At the DFT-r2SCAN level, BaGe2As2 [P4_2mc] shows a bulk modulus B of 49 GPa.
At the DFT-HSE06 level, Pb2RhOsO6 [C2/m] shows a theoretical smallest valence-to-conduction band separation at the same k-point of 1.30 eV.
According to DFT-r2SCAN, MnGa4 [Im-3m] has a bulk modulus B of 89 GPa.
According to DFT-r2SCAN, Ti2Zn3Sn [Amm2] has a heat of formation of -0.3 eV atom⁻¹.
At the DFT-r2SCAN level, CuSc2O4 [P2/c] shows a volume of 13 A^3/atom.
At the DFT-r2SCAN level, thiospinel CoRh2S4 [Fd-3m] shows a density of 5.50 g/cm3, an energy relative to competing phases of -19 meV/atom and a crystal binding energy relative to isolated atoms of 4.51 eV atom⁻¹.
According to r2SCAN+rVV10, YBiSnO6 [P2/c] has a volume of 13 A^3/atom.
At the r2SCAN+rVV10 level, CdSn2As [P-3m1] shows a volume of 30 A^3/atom.
According to r2SCAN+rVV10, CuHfTaTe5 [P2_1/m] has a density of 7.86 g/cm3, an energy relative to competing phases of 24 meV/atom, a crystal binding energy relative to isolated atoms of 4.51 eV atom⁻¹ and a density of states at the Fermi level of 0.17 per eV per atom.
At the DFT-PBEsol level, Cr3Co2SiC [Fd-3m] shows a shear modulus of 151 GPa and a Young's modulus (Y) of 384 GPa.
According to DFT-r2SCAN, LaAu2InO4 [P-1] has a net magnetization of 0.0 Bohr magnetons per atom.
At the DFT-r2SCAN level, MnFe3PdB4 [P4_2mc] shows a shear modulus of 141 GPa and a Young's modulus (Y) of 349 GPa.
At the DFT-r2SCAN level, a (210) slab of KNaMoO4 [Pnma] shows a surface energy γ of 0.3 J m-2.
According to DFT-r2SCAN, BaPt2Al2 [I4/mmm] has a net magnetization of 0.0 Bohr magnetons per atom.
According to DFT-r2SCAN, YIn3O6 [P2/c] has a density of 6.48 g/cm3, an energy relative to competing phases of 22 meV/atom and a crystal binding energy relative to isolated atoms of 5.17 eV atom⁻¹.
At the DFT-r2SCAN level, BaCr2SnS5 [P-1] shows a heat of formation of -1.2 eV atom⁻¹.
At the DFT-r2SCAN level, Y4GaN5 [Pmn2_1] shows a volume of 14 A^3/atom.
At the r2SCAN+U level, CoPdZrO6 [P42nm] shows a largest atomic magnetic moment of 0.93 Bohr magnetons, a magnetisation μ0M of 0.00 T and an energy by which FM order is favored over the best competing order of -2 meV per magnetic atom.
At the r2SCAN+rVV10 level, ZrNb2O5 [P2_1/c] shows a heat of formation of -3.0 eV atom⁻¹.
At the DFT-r2SCAN level, YFe2CAs [Cmcm] shows a volume of 14 A^3/atom.
At the DFT-r2SCAN level, SrZnTe2 [Pnma] shows a net magnetization of 0.0 Bohr magnetons per atom.
According to r2SCAN+rVV10, Fe2RuPdP4 [Pm] has a volume of 13 A^3/atom.
According to r2SCAN+U, iron vanadate (FeVO4) [P2_1] has a largest atomic magnetic moment of 3.86 Bohr magnetons, a magnetisation μ0M of 0.00 T and an energy by which FM order is favored over the best competing order of -125.7 meV per magnetic atom. Experimentally, FeVO4 (P-1) has an ordered moment of 4.51 μB (for Fe, the largest of three sites, along the ellipse's major axis, at 2 K, by neutron diffraction).
At the r2SCAN+rVV10 level, Ag2ScCl7 [P-1] shows a largest atomic magnetic moment of 0.24 Bohr magnetons, a magnetisation μ0M of 0.00 T and an energy by which FM order is favored over the best competing order of -9 meV per magnetic atom.